Compound	Space group	Case	expt.	Theory	Remark	Result
ScZn$_2$	Fd$\bar{3}$m, #227	-	-	DFT (PBEsol)	-	electron-phonon resistivity at 300 K 33.8 uOhm cm
KAgZn$_3$O$_4$	Cm, #8	-	-	HSE06 hybrid DFT	-	calculated E$_{gap}$ 1.81 eV
TaNb$_2$Mo$_5$	I4/mmm, #139	-	-	PET-OMat-S (machine-learned potential)	-	lowest zone-center optical phonon frequency (negative if imaginary) 144.9 cm⁻¹
ordered TiS$_{0.5}$Se$_{1.25}$Te$_{0.25}$	P3m1, #156	-	-	LDA (VWN)	-	density of states within about 0.4 eV of the Fermi energy 0.437 states/eV per atom
CsRbSbF$_5$	Amm2, #38	+0.8% (100) biaxial strain	-	r2SCAN meta-GGA	-	calculated E$_{gap}$ 5.31 eV
CsVN2	Fd-3m	-	-	HSE06 hybrid DFT	-	enthalpy of formation -0.80 eV per atom
Sb$_2$Ga$_2$Al$_3$As$_7$	R3m, #160	-	-	r²SCAN+D3(BJ)	-	density of states within about 0.4 eV of the Fermi energy 0.304 states/eV per atom
MgZn$_5$S$_2$Se$_2$Te$_2$	P1, #1	-	-	DFT (PBEsol)	doubtful	hole effective mass (harmonic mean over directions) 0.575 m₀
B1 ScN	-	-	ScN (Fm-3m): highest zone-centre phonon = 340.7 cm⁻¹ (film, spectroscopic ellipsometry)	r2SCAN meta-GGA	without LO-TO splitting	ω$_{max}$(Γ) 301 cm⁻¹
InSb$_2$O$_4$Br	P4/mmm, #123	-	-	GW (G0W0@PBE)	-	strong-absorption onset (α = 10 μm⁻¹) 3.593 eV; reflectivity at 589 nm 18.35 %; index of refraction n for 589 nm light 2.499; Im(ñ) at 589 nm 0.000; index of refraction n for 193 nm light 2.326; Im(ñ) at 193 nm 2.158
BeAgAuGeS$_4$	I$\bar{4}$, #82	-	-	DFT-LDA	doubtful: the gap is so narrow that the bands may be inverted	effective mass of electrons 0.09 m₀
Na$_2$CdGeS$_4$	I$\bar{4}$, #82	-	-	SCAN+rVV10	-	volume 24.2 Å3/atom